| Crystal | Symmetry | System | Theory | Remark | Result | measured |
|---|---|---|---|---|---|---|
| dry ice (carbon dioxide) | - | under 2 GPa | DD-RSH-CAM | - | calculated direct band gap 12.49 eV | - |
| GaAlInB2N5 | Cm | -2.4% biaxial strain in the (001) plane, other dimensions held | r2SCAN | - | energy difference ΔE with respect to the unstrained lattice 19.25 meV per atom; average in-plane normal stress (+ tensile, − compressive) -14.35 GPa | - |
| GaAl3AsSb3 | P3m1 | +1.2% axial strain in the [0001] direction | PET-OMAD-S (machine-learned potential) | without LO-TO splitting | highest phonon wavenumber at q = 0 (without LO–TO splitting) 337 cm⁻¹ | - |
| LuScTa2O8 | P2 | - | MS-PBEl | doubtful | mh* (harmonic average over directions) 2.429 mₑ | - |
| K2GaInO4 | P2/m | - | DD-RSH-CAM+SOC | - | calculated band gap 5.56 eV | - |
| Ca2ZnSSe2 | Cmc21 | - | HSE06 | - | calculated band gap 3.33 eV | - |
| CsCl-type PdIn | - | +0.75% axial strain in the [111] direction | r2SCAN | - | unit-cell parameter a 3.269 angstrom; mass density 10.51 g/cm³; mean nearest-neighbour distance 2.825 angstrom; shortest bond length from In to its first coordination sphere 2.825 angstrom; maximum first-shell bond length around indium 2.850 angstrom; mean strain normal to the load axis -0.255 % | unstrained PdIn (B2, Pm-3m): a = 3.249 Å |
| MgPtCuPb | F-43m | - | PBEsol+SOC | - | formation energy from the elements -0.12 eV atom⁻¹ | - |
| RuWCN | Pmn21 | - | r2SCAN | - | mass density 12.59 g/cm³; mean nearest-neighbour distance 2.055 angstrom; unit-cell parameter a 2.893 angstrom; lattice constant b 5.744 angstrom; c 4.937 angstrom; average distance from the Ru site to its 6 nearest neighbors 2.232 angstrom | - |
| PZT 50/50 (Pb2ZrTiO6) | Cm | biaxial ε∥ = -3%, (010) plane | HISS | - | calculated band gap 3.94 eV | - |
| rock-salt aluminum nitride | - | +0.8% axial strain in the [111] direction | MEAM (force field) | - | energy difference ΔE with respect to the unstrained lattice 1.036 meV per atom; stress along the uniaxial loading direction (positive for tension) 4.834 GPa | - |
| Ti7GaN2 | Fm-3m | - | MS1 | - | average DOS within approximately ±0.2 eV of the Fermi level 1.011 states/eV per atom | - |
| Mg3Sc4Ta | P4/mmm | - | HISS | - | average DOS within approximately ±0.2 eV of the Fermi level 0.602 states/eV per atom | - |
| Li3Ru | P63/mmc | - | r2SCAN | - | magnetic moment per atom 0.26 Bohr magnetons per atom | - |
| TiTaMo2O6 | R3 | - | r2SCAN | without LO-TO splitting | highest phonon wavenumber at q = 0 (without LO–TO splitting) 602 cm⁻¹ | - |
| Ni2Si3 | P63/mmc | at the lattice parameters of Pt2Si3 | rMS-RPBEl | - | average DOS within approximately ±0.2 eV of the Fermi level 0.340 states/eV per atom | - |
| LaMg2Ag4 | I4/mmm | - | PET-OMAD-S (machine-learned potential) | - | lowest optical phonon frequency at Γ (imaginary shown as negative) 62.55 cm⁻¹ | - |
| Ca4Po3Te | Pm-3m | - | AK13 | - | calculated direct band gap 2.664 eV | - |
| Sn2Sb2Te5 | P-3m1 | - | LDA | - | single-crystal elastic constant C44 41.29 GPa; Poisson's ratio (Voigt–Reuss–Hill average) 0.235 | - |
| Ti3Se | Cmcm | on the lattice of Ti3S | r2SCAN | without LO-TO splitting | highest phonon wavenumber at q = 0 (without LO–TO splitting) 354 cm⁻¹ | - |
| SbGa3Se4Te2 | Cm | - | HSE06 | - | formation energy from the elements -0.45 eV atom⁻¹ | - |
| TlRhF6 | R-3 | - | r2SCAN | doubtful | mh* (harmonic average over directions) 5.427 mₑ | - |
| Be5Se2Te3 | I-4m2 | - | PBEsol | - | low-frequency dielectric constant 8.5 | - |
| β-molybdenum monoboride | Cmcm | biaxial ε∥ = +2.4%, (100) plane | HSEsol | - | volume 10.3 A^3/atom | unstrained MoB (I41/amd): volume 10.23 Å³/atom (diffraction) |